Calculations on Sn₂PtTe₆ (No. 164) with HSEsol yield a density of states within about 0.2 eV of the Fermi level of 0.232 states/eV per atom.

With DFT (LDA), we obtain for NpS (No. 221) a density of states within about 0.2 eV of the Fermi level of 2.402 states/eV per atom, a mean Fermi velocity of 1.774 10⁵ m/s, a spin polarisation near the Fermi level of 79.41 % and a largest spin moment on one atom of 3.835 μB. Experiment gives NpS (Fm-3m) an ordered moment of 0.9 μB (for Np).